{"formula": "Ge1 Si2 Ti5 (1 1 2) surface", "sg": "I4/mcm, No. 140", "xc": "DFT-r2SCAN", "E_surf [J/m2]": 2.06}
{"formula": "Zr2GaC MAX phase", "xc": "DFT-r2SCAN", "volume [Å³ per atom]": 17.0}
{"formula": "ThFe2Ge2", "sg": "I4/mmm", "xc": "r2SCAN, from the optical spectrum", "Drude plasma frequency [eV]": 2.20}
{"formula": "Dy1 Nb1 O6 Ra2", "sg": "Fm-3m, No. 225", "xc": "G0W0 from r2SCAN, before the exciton", "remark": "4f levels left out", "calculated QP gap Eg (G₀W₀, no e–h interaction) [eV]": 4.85}
{"formula": "Lu1 Ni5", "sg": "P6/mmm, No. 191", "xc": "DFT-r2SCAN", "shear modulus [GPa]": 84, "Young's modulus E [GPa]": 217}
{"formula": "Al1 Se1", "sg": "P63/mmc, No. 194", "xc": "AMSET without the carriers' screening of phonons (r2SCAN's bands fitted to HSE06's, with spin-orbit coupling)", "ratio of POP to total scattering rate for electrons in the pristine crystal at T = 600 K [%]": 88, "AMSET n-type PF_best/PF_worst at 600 K and the optimal doping for the best axis": 1.2, "peak n-type thermoelectric power factor S²σ at 600 K along the most favorable axis, from AMSET [μW/(cm K²)]": 22.6, "σ (AMSET, ne = 10¹⁹ cm⁻³, T = 600 K) [S/cm]": 52, "μe (n = 10¹⁹ cm⁻³, 600 K, AMSET) [cm² V⁻¹ s⁻¹]": 33}
{"formula": "PrMo2Si2C", "sg": "P4/mmm", "xc": "DFT-PBEsol", "ω_log [meV]": 24.8, "intrinsic London penetration depth [nm]": 65, "superconducting coherence length in the clean limit [nm]": 73, "relative spread of the superconducting gap Δk across the Fermi surface [%]": 95, "product λ⟨ω²⟩ of EPC constant and mean square phonon frequency [meV²]": 763}
{"formula": "Hg1 S2 Zr1", "sg": "P-1, No. 2", "xc": "rev-vdW-DF2", "volume [Å³ per atom]": 25.4}
{"formula": "Ba3Hf2O7", "sg": "I4/mmm", "xc": "Boltzmann equation in r2SCAN+rVV10", "r2SCAN BTE coherent share of κ_lat at 300 K [%]": 9.34, "ratio of maximum to minimum directional lattice thermal conductivity at 300 K from the Boltzmann transport equation with the r2SCAN functional": 1.89, "lattice contribution to the thermal conductivity along the least conducting axis at 300 K, calculated by solving the BTE with the r²SCAN functional [W m⁻¹ K⁻¹]": 2.75, "mean fractional phonon linewidth at T = 300 K from r²SCAN Boltzmann transport calculations [%]": 2.72, "average κ_lat (r2SCAN+vdW, 300 K) [W m⁻¹ K⁻¹]": 4.39}
{"formula": "Se4 Zr5", "sg": "I4/m, No. 87", "xc": "DFT-r2SCAN", "shear modulus [GPa]": 35, "Young's modulus E [GPa]": 92}
{"formula": "Ac1 Hf2 N3", "sg": "Immm, No. 71", "xc": "DFT-r2SCAN", "bulk modulus B [GPa]": 188}
{"formula": "Ba1 O1 Te1 Zn1", "sg": "P63mc, No. 186", "xc": "Boltzmann equation in r2SCAN", "r2SCAN BTE coherent share of κ_lat at 300 K [%]": 1.30, "maximum-to-minimum directional phonon thermal conductivity ratio at 300 K from the r²SCAN functional": 2.38, "smallest principal value of the lattice thermal conductivity tensor at 300 K calculated with the r²SCAN functional [W m⁻¹ K⁻¹]": 2.25, "mode-averaged phonon linewidth normalized by frequency at 300 K with the r2SCAN meta-GGA [%]": 2.0, "κl,avg (300 K, phonon BTE, r2SCAN) [W m⁻¹ K⁻¹]": 4.32}
{"formula": "Cu5 Ti1 (1 1 0) surface", "sg": "F-43m, No. 216", "xc": "DFT-r2SCAN", "electron work function [eV]": 4.36}
{"formula": "Mg5 Nd1 Sb4", "sg": "P-3m1, No. 164", "xc": "DFT-r2SCAN", "plasma energy ħω_p (r2SCAN) [eV]": 2.67, "electrical resistivity of a square nanowire 8 nm wide at 300 K (r2SCAN) [uOhm cm]": 63.7, "Ziman resistivity ρe-ph at T = 77 K (r²SCAN) [uOhm cm]": 12.13, "electron transport lifetime τtr at 300 K (Drude model, r2SCAN) [fs]": 11.8, "temperature coefficient of resistivity (TCR) due to electron-phonon scattering at 300 K, calculated with r2SCAN [% per K]": 0.346, "ratio of the largest to the smallest principal resistivity calculated with r2SCAN": 11.48}
{"formula": "HfSe5", "sg": "Cmcm", "xc": "DFT-HSE06", "remark": "without spin-orbit coupling", "calculated bandgap energy [eV]": 0.00}
{"formula": "Ag1 Dy1 Hg1", "sg": "P63/mmc, No. 194", "xc": "DFT-r2SCAN", "volume [Å³ per atom]": 22.3}
{"formula": "In1 O1 Sc2", "sg": "Cmcm, No. 63", "xc": "Boltzmann equation in r2SCAN", "r2SCAN BTE coherent share of κ_lat at 300 K [%]": 1.25, "mean fractional phonon linewidth at T = 300 K from r²SCAN Boltzmann transport calculations [%]": 1.01}
{"formula": "α-SrTa2O6", "xc": "DFT-HSE06", "calculated minimum vertical gap between the valence and conduction bands [eV]": 4.86, "experiment": "band gap = 4.4 eV (orthorhombic)"}
{"formula": "Ag1 Na2 P1", "sg": "Cmcm, No. 63", "xc": "r2SCAN's bands fitted to HSE06's (with spin-orbit coupling)", "energy gap Eg of the band structure used, at the HSE06+SOC level [eV]": 1.25}
{"formula": "Be1 Cd1 Te2", "sg": "I-42d, No. 122", "xc": "DFT-HSE06", "volume [Å³ per atom]": 28.0}
{"formula": "Ca1 Ge1 Mg3 N4", "sg": "Cm, No. 8", "xc": "DFT-r2SCAN", "enthalpy of formation [eV per atom]": -0.85}
{"formula": "AlGeTe3", "sg": "P-31m", "case": "temperature: 300", "xc": "Boltzmann equation in PET-OMAD, on a structure that the potential relaxed and DFT didn't", "average lattice thermal conductivity at 300 K from the Boltzmann transport equation with a machine-learned potential [W m⁻¹ K⁻¹]": 2.71, "MLIP-BTE lattice thermal conductivity κL in the best-conducting direction at 300 K [W m⁻¹ K⁻¹]": 3.83, "lattice thermal conductivity along the least conductive direction at 300 K (BTE, machine-learned potential) [W m⁻¹ K⁻¹]": 0.481, "ratio of maximum to minimum directional lattice thermal conductivity at 300 K from the Boltzmann transport equation with a machine learning interatomic potential": 7.96, "isotropic average of κl at 300 K in the absence of isotopic disorder (MLFF-based Boltzmann transport calculation) [W m⁻¹ K⁻¹]": 2.75, "MLIP-predicted mean relative line width of the phonon modes at 300 K from the Peierls-Boltzmann equation [%]": 2.85}
{"formula": "alpha-La(IO3)3", "xc": "DFT-r2SCAN", "remark": "without LO-TO splitting", "highest-frequency Γ mode without LO–TO splitting [1/cm]": 832, "experiment": "La(IO3)3 (alpha, monoclinic, Cc): highest zone-centre phonon = 828 cm⁻¹ (powder, nanostructure, FTIR transmission)"}
{"formula": "Cu1 Gd3 O6", "sg": "P-1, No. 2", "xc": "r2SCAN+U", "density ρ [g/cm³]": 7.84, "formation energy with respect to competing phases [meV atom⁻¹]": 27}